Calculated properties

We ran DFT-r2SCAN on orthorhombic TaCo$_2$N$_3$ (Cmc2$_1$) and found that its volume is 12.0 Å³ per atom.

We ran r2SCAN+rVV10 on cubic Sn$_4$PdTe$_4$ (P-43m) and found that its volume is 30.1 Å³ per atom.

When K3La(O2)3 (P213) is calculated with HSEsol, the volume is 15.4 Å³ per atom.

When orthorhombic SnTaTi$_6$O (Pmn2$_1$) is calculated with DFT-r2SCAN, the volume is 16.0 Å³ per atom.

We ran DFT-r2SCAN on orthorhombic SrGe (P2$_1$2$_1$2$_1$) and found that its volume is 28.6 Å³ per atom. As measured, SrGe (Cmcm) has a volume of 28.46 Å³/atom (diffraction).

When triclinic RuSbS (P1) (no spin) is calculated with r2SCAN+rVV10, the volume is 19.3 Å³ per atom.

When orthorhombic SrSi$_4$O$_9$ (Ama2) is calculated with DFT-r2SCAN, the volume is 14.1 Å³ per atom.

When trigonal Ta$_2$Ni$_4$O$_9$ (P-3c1) is calculated with r2SCAN+U, the volume is 10.6 Å³ per atom.